Calculated properties

D019 Mg0.75Cd0.25
functional: rev-vdW-DF2
volume: 22 Å³/atom

antifluorite diberyllium boride
functional: AM05
volume: 8 Å³/atom
experiment: volume = 8.49 Å³/atom (diffraction)

alpha-MnS (Fm-3m)
functional: r2SCAN+D4
formation energy: -1.1 eV/atom
experiment: formation enthalpy = -214 kJ/mol, or -1.11 eV/atom (298 K, thermochemical tables)

3R-indium monoselenide
functional: PBEsol
lattice constant a: 4.009 Å
lattice constant c: 25.294 Å
experiment: a = 4.005, c = 24.96 Å (rhombohedral, X-ray diffraction)